Calculated properties

| crystal | symmetry | case | method | remark | calculated VBM–CBM gap [eV] | measured |
|---|---|---|---|---|---|---|
| MoSSe | P3m1 | - | HISS+SOC | - | 0.98 | MoSSe (P3m1): band gap = 1.96 eV (film, 1 layer, 13 K, scanning tunnelling spectroscopy) |
| MnIn | P6/mmm | - | SCAN+rVV10 | - | 0.00 | - |
| stannite BeCu₂SnS₄ | - | - | DFT (LDA) | doubtful: the gap is so narrow that the bands may be crossed or inverted | 0.07 | - |
| CsNa₂P | R3̄m | - | DFT (PBEsol) | - | 0.25 | - |
| TiPdCuIn | F4̄3m | - | LAK | - | 0.00 | - |
| BaGeAs2O8 | C2/m | -3% biaxial strain in the (001) plane | evGW@r2SCAN | - | 6.93 | - |
| Ba3AlO5 | I4/mcm | - | HISS | - | 0.00 | - |
| CsYS₂ | R3̄m | using the CsLaS₂ cell parameters | hybrid DFT (HSE06) | - | 3.33 | - |
| Cd6S2SeTe3 | P3m1 | - | hybrid DFT (HSE06) | - | 0.86 | - |
| Li₂ThGeS₄ | P2/m | - | DD-r2SCANH | - | 2.11 | - |
| ScInAl₂N₄ | P4̄m2 | under biaxial strain of -2.4% in the (100) plane | DSH | - | 3.46 | - |
| AlBN₂ | Pmc2₁ | under biaxial strain of -1% in the (001) plane | DFT (r2SCAN) | - | 4.84 | - |
| Ca₂MgTe₃ | Immm | - | DD-PBE0 | - | 2.52 | - |
| germanium disulfide | Pnnm | - | DFT (LDA) | - | 0.00 | GeS2 (phase not stated): band gap = 3.4 eV |
| BaYLiAg | I4/mmm | - | hybrid DFT (HSE06) | - | 0.00 | - |
| AuAg₃In₂ | Amm2 | - | DFT (PBEsol) | - | 0.00 | - |